Calculated properties

- cubic perovskite cesium strontium fluoride: PET-MAD-S 1.6 (machine-learned potential) longitudinal acoustic velocity (polycrystalline average) 4.138 km s⁻¹, aggregate shear-wave velocity VS 2.267 km s⁻¹, θD^el 270.2 K
- aluminate sodalite Cd4Al6O12S: SevenNet-l3i5+D3(BJ) (machine-learned potential) longitudinal acoustic velocity (polycrystalline average) 6.027 km s⁻¹, aggregate shear-wave velocity VS 2.840 km s⁻¹, θD^el 383.6 K
- Mg4TiSiO8 (F-43m): MACE-MPA-0 (machine-learned potential) longitudinal acoustic velocity (polycrystalline average) 9.012 km s⁻¹, aggregate shear-wave velocity VS 5.108 km s⁻¹, θD^el 776.7 K
- L12 Ni3Pt (Pm-3m): MACE-MPA-0 (machine-learned potential) longitudinal acoustic velocity (polycrystalline average) 5.164 km s⁻¹, aggregate shear-wave velocity VS 2.713 km s⁻¹, θD^el 392.2 K
- rock-salt vanadium carbide: GFN1-xTB (tight binding) longitudinal acoustic velocity (polycrystalline average) 7.833 km s⁻¹, aggregate shear-wave velocity VS 4.376 km s⁻¹, θD^el 702.7 K
- rubidium auride (Pm-3m): LDA longitudinal acoustic velocity (polycrystalline average) 2.138 km s⁻¹, aggregate shear-wave velocity VS 1.105 km s⁻¹, θD^el 119.2 K
- V2InO4 (Fd-3m): SevenNet-l3i5 (machine-learned potential) (remark: not the ground state) longitudinal acoustic velocity (polycrystalline average) 5.706 km s⁻¹, aggregate shear-wave velocity VS 2.034 km s⁻¹, θD^el 297.6 K
- antifluorite magnesium plumbide: AM05 longitudinal acoustic velocity (polycrystalline average) 3.473 km s⁻¹, aggregate shear-wave velocity VS 1.954 km s⁻¹, θD^el 215.5 K; vs observed: Debye temperature = 275 K (from elastic constants, from measured elastic constants)
- Ag (Fm-3m): CHGNet 0.3.0 (machine-learned potential) longitudinal acoustic velocity (polycrystalline average) 3.109 km s⁻¹, aggregate shear-wave velocity VS 1.300 km s⁻¹, θD^el 167.2 K; vs observed: longitudinal speed of sound = 3640 m/s, transverse speed of sound = 1.61 km/s (polycrystal, 295 K), Debye temperature = 220 K (fcc)
- MnPt3 (Pm-3m), constrained to the MnCo3 lattice: SevenNet-0 (machine-learned potential) longitudinal acoustic velocity (polycrystalline average) 4.730 km s⁻¹, aggregate shear-wave velocity VS 2.722 km s⁻¹, θD^el 410.8 K
- KSb2 (Fd-3m): PET-OMAD-S (machine-learned potential) longitudinal acoustic velocity (polycrystalline average) 3.402 km s⁻¹, aggregate shear-wave velocity VS 1.845 km s⁻¹, θD^el 195.5 K
- InGa2Al3P6 (Pm): PBEsol longitudinal acoustic velocity (polycrystalline average) 6.443 km s⁻¹, aggregate shear-wave velocity VS 3.617 km s⁻¹, θD^el 433.6 K
- BaSrNb2O6 (Fm-3m): MACE-MPA-0 (machine-learned potential) longitudinal acoustic velocity (polycrystalline average) 6.554 km s⁻¹, aggregate shear-wave velocity VS 3.468 km s⁻¹, θD^el 479.6 K
- NaCl-type tin selenide: PBEsol longitudinal acoustic velocity (polycrystalline average) 3.999 km s⁻¹, aggregate shear-wave velocity VS 2.285 km s⁻¹, θD^el 254.6 K; vs observed: SnSe (Pnma): transverse speed of sound = 1250 m/s (ultrasonic pulse echo); SnSe (phase not stated): Debye temperature = 210 K (80 K); SnSe (α, Pnma): longitudinal speed of sound = 2717 m/s
- CsCl-type ruthenium monosilicide: r2SCAN longitudinal acoustic velocity (polycrystalline average) 7.142 km s⁻¹, aggregate shear-wave velocity VS 3.671 km s⁻¹, θD^el 528.7 K
- cubic HfO2 (Fm-3m): PBE longitudinal acoustic velocity (polycrystalline average) 6.132 km s⁻¹, aggregate shear-wave velocity VS 3.248 km s⁻¹, θD^el 487.9 K; vs observed: HfO2 (P21/c): Debye temperature = 484 K (polycrystal, from elastic constants, from sonic-resonance elastic moduli)